Simulation summary

Task: estimate the HSE06 result for MgSiAsP [I2_12_12_1, orthorhombic].
Answer: calculated bandgap energy 1.91 eV

Task: estimate the optB88-vdW result for Nb4Pt [C2/m, monoclinic].
Answer: DOS within ~0.4 eV of E_F 0.869 states/eV per atom

Task: estimate the PET-OMAD-S (machine-learned potential) result for Mg2Pt4Ag2B [I4/mmm, tetragonal].
Answer: formation energy from the elements -0.48 eV/atom

Task: estimate the HSE06 result for Ca4MgSe5 [R-3m, rhombohedral].
Answer: calculated bandgap energy 3.03 eV

Task: estimate the PBEsol result for scheelite-type SrMoO4 (+1.5% biaxial strain in the (001) plane).
Answer: strain energy 2.688 meV per atom and half-trace of the in-plane stress tensor (compression negative) 1.939 GPa

Task: estimate the AM05 result for MgCd3Te4 [Pmm2, orthorhombic].
Answer: mean atomic volume 34.7 Å3/atom

Task: estimate the PET-MAD-S 1.6 (machine-learned potential) result for Cs2CdTe2 [Ibam, orthorhombic].
Answer: formation energy from the elements -1.13 eV/atom

Task: estimate the r2SCAN+rVV10 result for CdSn2O2Br2 [C2/m, monoclinic].
Answer: avg. distance from Sn to its 3 NNs 2.220 Å

Task: estimate the HSE06 result for K2Ag4BiAs [Pmm2, orthorhombic].
Answer: elastic Debye temperature θ_D 137.9 K

Task: estimate the HSE06 result for Rh2ZnMg [P4/mmm, tetragonal].
Answer: DOS within ~0.2 eV of E_F 0.350 states/eV per atom, Fermi-surface average of v_F 8.690 10⁵ m/s, polycrystalline shear modulus in the Voigt-Reuss-Hill approximation 75.67 GPa, E_Hill 194.5 GPa, elastic tensor component C11 225.2 GPa and elastic tensor component C12 116.0 GPa

Task: estimate the CAM-B3LYP result for YCuOS [P4/nmm, tetragonal].
Answer: calculated E_g (direct) 5.951 eV

Q: What does PBEsol give for Ag3AuS2 [R32, rhombohedral]?
A: The average electron effective mass is 0.41 m0.

Q: What does PBEsol give for Y2InGa [Amm2]?
A: The DOS within ~0.2 eV of E_F is 0.869 states/eV per atom, the polycrystalline shear modulus in the Voigt-Reuss-Hill approximation is 37.18 GPa, the E_Hill is 94.37 GPa, the free-carrier plasma energy averaged over all directions is 3.303 eV, the bulk resistivity × MFP, directional mean is 16.59 10⁻¹⁶ Ω m² and the Hill-averaged Poisson ratio is 0.269.

Q: What does GFN1-xTB (tight binding) give for 2H-WS2 [P63/mmc] (+4.5% shear strain between [0001] and [1-100]) (remark: doubtful: it relaxed to a cell whose proportions differ from the given one's by over 8%; without LO-TO splitting)?
A: The highest optical phonon frequency at Γ is 450 1/cm.
Experimentally, WS2 (P63/mmc) has a highest zone-centre phonon of 438 cm⁻¹ (at 300 K, by infrared reflectance, on a pressed pellet).

Task: estimate the PBEsol result for LiCo2IO6 [R3, rhombohedral].
Answer: K_0 149 GPa

Q: What does r²SCAN give for Ga3B4P7 [I-4m2] (-3% biaxial strain in the (100) plane) (remark: without LO-TO splitting)?
A: The highest optical phonon frequency at Γ is 739 1/cm.

Task: estimate the PBEsol result for Sr2AuP [Fm-3m] (remark: doubtful).
Answer: average high-frequency dielectric constant 23.32 and static refractive index n(0) averaged over directions 4.829

Q: What does AK13 give for Zn2PbGeP4 [I-4, tetragonal]?
A: The m_h* (harmonic average over directions) is 0.212 m0.

Q: What does optB88-vdW give for In3YSb2Te6 [Cm, monoclinic] (remark: doubtful: it includes the strain energy of another functional's geometry)?
A: The ΔH_mix relative to InYTe2 (R3m) and InSbTe2 (R3m) is 8.342 meV per atom.

Q: What does HISS give for Ti2TaNbC4 [P4mm, tetragonal]?
A: The DOS within ~0.2 eV of E_F is 0.183 states/eV per atom.

Task: estimate the HSE06 result for Al4NAs3 [Amm2, orthorhombic] (+1% biaxial strain in the (010) plane).
Answer: mean atomic volume 19.4 Å3/atom

Q: What does r2SCAN+D3(BJ) give for BaTiNb2O8 [P-3m1, trigonal] (+3% uniaxial strain along [11-20])?
A: The average high-frequency dielectric constant is 3.875 and the static refractive index n(0) averaged over directions is 1.969.

Q: What does PBEsol give for Sc2Nb2O7 [C2/m, monoclinic]?
A: The formation energy from the elements is -2.98 eV/atom.

Q: What does r²SCAN give for SmBi2O4Br [P4/mmm, tetragonal]?
A: The formation energy from the elements is -2.05 eV/atom.